Computed values

We ran r²SCAN on potassium silver fluoride (KAgF₄) (I4/mcm) and found that its optical dielectric constant calculated with r2SCAN is 2.38.

When manganese cobalt nickel arsenide (Mn₃Co₂NiAs₃) (Amm2) is calculated with r²SCAN, the formation energy is -0.32 eV atom⁻¹.

We ran r²SCAN on sodium indium gallium fluoride (NaIn₂GaF₆) (Fm3̄m) and found that its computed energy band gap is 3.47 eV.

Experimentally, CaCl2 (Pnnm) has a formation enthalpy of -2.746 eV/atom. When calcium chloride (CaCl₂) (Fm3̄m) is calculated with vdW-DF-cx, the formation energy is -2.56 eV atom⁻¹.

When AgBiOSe (P4/nmm) is calculated with vdW-DF-cx, the net magnetic moment μ is 0.00 Bohr magnetons per atom.

We ran HSE06 on RbKLaNbO5 (P4/nmm) and found that its computed energy band gap is 5.14 eV.

When cesium magnesium manganese telluride (Cs₂MgMn₂Te₄) (P4₂/nnm) is calculated with r²SCAN, the largest atom-resolved magnetic moment is 4.35 μB, the μ_0M_s is 0.00 T and the energy advantage of parallel spin alignment over the best alternative arrangement is -70 meV per magnetic atom.

Experiment gives Ti3O (P-31c) a volume of 13.72 Å³/atom (diffraction). We ran r²SCAN on titanium oxide (Ti₃O) (P6₂22) and found that its mean atomic volume is 13.6 Å³ per atom.

In the lab, La2O3 (Ia-3) shows a volume of 18.62 Å³/atom (diffraction). We ran r²SCAN on hexagonal La₂O₃ and found that its mean atomic volume is 16.4 Å³ per atom.

When copper rhenium oxide (CuReO₄) (C2/c) is calculated with r²SCAN, the optical dielectric constant calculated with r2SCAN is 12.22.

When Sc2MnCo3 (R-3m) (transition: Curie) is calculated with PBE force theorem, Monte Carlo, the TC from force-theorem Jij is 755 K.

We ran r²SCAN on the Sc-Mn-Rh compound Sc₂Mn₃Rh (Cmcm) and found that its computed energy band gap is 0.00 eV.

In the lab, K2SbF5 (Cmcm) shows a volume of 17.31 Å³/atom (diffraction). We ran the learned potential PET-MAD, at its own relaxed structure and not DFT's on K₂SbF₅ (Pc) and found that its volume V after geometry optimisation with a machine-learned force field is 20.84 Å³ per atom, its formation energy ΔEf with structures relaxed and evaluated by a machine-learned interatomic potential is -2.772 eV atom⁻¹ and its ML-potential decomposition energy (negative if stable, all structures relaxed with the same potential) is 65 meV atom⁻¹.

We ran GGA-PBE on the La-Zn compound LaZn₂ (Imma) and found that its compression modulus is 51 GPa.

When rubidium copper fluoride (Rb₂CuF₅) (P4/mmm) is calculated with HSE06, the formation energy is -2.28 eV atom⁻¹.

We ran r²SCAN on potassium europium magnesium germanide (KEu₂Mg₄Ge₄) (Immm) and found that its net magnetic moment μ is 0.00 Bohr magnetons per atom.